DFT results

[PET-OMat-S+D3(BJ) (machine-learned potential)] marshite (CuI), zinc-blende starting geometry: cell volume per atom = 26.4 Å³ per atom [measured: volume 27.74 Å³/atom (diffraction)]
[LDA] sodium bismuth titanium oxide (NaBiTi2O6) in P4mm, under 8 GPa pressure: cell volume per atom = 11.0 Å³ per atom